Benchmark for Ti2Ag (I4/mmm)

Formation energy. Experiment gives -6.901 kJ/mol, or -0.02384 eV/atom (formation enthalpy, powder, direct synthesis calorimetry). Calculations give -0.049 eV/atom with PET-MAD (a learned potential that was trained on r2SCAN), at its own relaxed structure and not DFT's, -0.07 eV/atom with rev-vdW-DF2, -0.042 eV/atom with vdW-DF2, -0.022 eV/atom with HSE, -0.067 eV/atom with OFR2, -0.063 eV/atom with RPA@r2SCAN, -0.094 eV/atom with LDA, -0.046 eV/atom with r²SCAN, -0.074 eV/atom with AM05, -0.078 eV/atom with PET-OMAD-S (machine-learned potential), -0.06 eV/atom with revPBE, 0.038 eV/atom with LAK, -0.067 eV/atom with GGA-PBE and -0.081 eV/atom with GGA-PBEsol.

Lattice constant a. Measurements give 2.96 Å (MoSi2 type (C11b), converted to the accepted unit cell) and 2.95 Å (MoSi2 type (C11b)). Calculations give 2.887 Å with PBE+D3, 2.945 Å with PBE0, 2.915 Å with HSEsol, 2.965 Å with revPBE, 2.949 Å with MS2, 2.921 Å with OFR2, 2.924 Å with optB88-vdW, 2.943 Å with HSE, 2.915 Å with rev-vdW-DF2, 2.892 Å with GGA-PBEsol, 2.967 Å with BLYP, 2.847 Å with LDA, 2.936 Å with GGA-PBE and 2.936 Å with r²SCAN.

Lattice constant c. Measurements give 11.85 Å (MoSi2 type (C11b), converted to the accepted unit cell). Calculations give 11.84 Å with r2SCANh, 12.34 Å with LAK, 11.71 Å with HSE, 12.02 Å with optB88-vdW, 11.88 Å with GGA-PBEsol, 11.81 Å with LDA, 11.71 Å with HSEsol, 11.68 Å with SCAN, 11.66 Å with MS2, 12.49 Å with vdW-DF2, 11.82 Å with PBE0, 11.89 Å with r²SCAN, 12.06 Å with GGA-PBE and 11.93 Å with optB86b-vdW.